{"formula": "Mn3Si", "sg": "Fm-3m", "xc": "vdW-DF-cx", "mean atomic volume [Å³ per atom]": 11, "measured": "volume = 11.71 Å³/atom (diffraction)"}
{"formula": "Pb3Sc5", "sg": "P6_3/mcm, hexagonal", "xc": "HSE06 hybrid DFT", "unit-cell parameter a [Å]": 8.492, "lattice constant c [Å]": 6.188, "measured": "a = 8.467, c = 6.158 Å (diffraction)"}